We ran PET-OMat-S (machine-learned potential) on SmOCl in No. 129 (+1.6% biaxial strain in the (110) plane, other dimensions held) and found that its E_strained − E_unstrained is 4.834 meV per atom and its mean in-plane stress (negative in compression) is 2.526 GPa. When SnCu₂Au₂Sb in No. 107 is calculated with PET-OMat-S (machine-learned potential), the C44 is 28.02 GPa, the ν_VRH is 0.367, the longitudinal wave velocity of the polycrystalline aggregate is 3.324 km/s, the polycrystalline shear wave velocity is 1.524 km/s and the θ_D from the mean sound velocity is 191.9 K. We ran r²SCAN+rVV10 on Nb2AsP in P1 (remark: doubtful: it includes the strain energy of another functional's geometry) and found that its formation energy per atom is -0.93 eV per atom. We ran PBE on PbCrO₄ in No. 65 (+1% biaxial strain in the (001) plane) and found that its net magnetization is 0.33 μ_B/atom. We ran LDA on wurtzite HgTe (+1.5% biaxial strain in the (11-20) plane, other dimensions held) (remark: without LO-TO splitting) and found that its highest-frequency Γ mode without LO–TO splitting is 134 1/cm. In the lab, HgTe (zinc blende, F-43m) shows a highest zone-centre phonon of 116 cm⁻¹ (film, 1.5 K, resonant Raman scattering). We ran PBEsol on Re₂CrO₉ in No. 123 and found that its calculated band-gap energy is 0.00 eV. When SbTiNbO6 in P-1 (-0.5% biaxial strain in the (001) plane) is calculated with PBEsol, the average volume per atom is 12.1 Å³ per atom. We ran MACE-MPA-0 (machine-learned potential) on AlCuRhNi in No. 216 and found that its average volume per atom is 12.7 Å³ per atom.